First-principles data

compound  space group  theory  bulk modulus [GPa]  measured
NaPbPd6O8  Pm-3  r²SCAN  168  -
bismuth(III) oxide  Iba2  r2SCAN+rVV10  38  Bi2O3 (alpha, monoclinic, P21/c): bulk modulus = 85.4 GPa (powder, 300 K, high-pressure synchrotron XRD)
CaPr2YZn2  P4mm  r²SCAN  37  -
BeSiF₆  R3̄  r²SCAN  69  -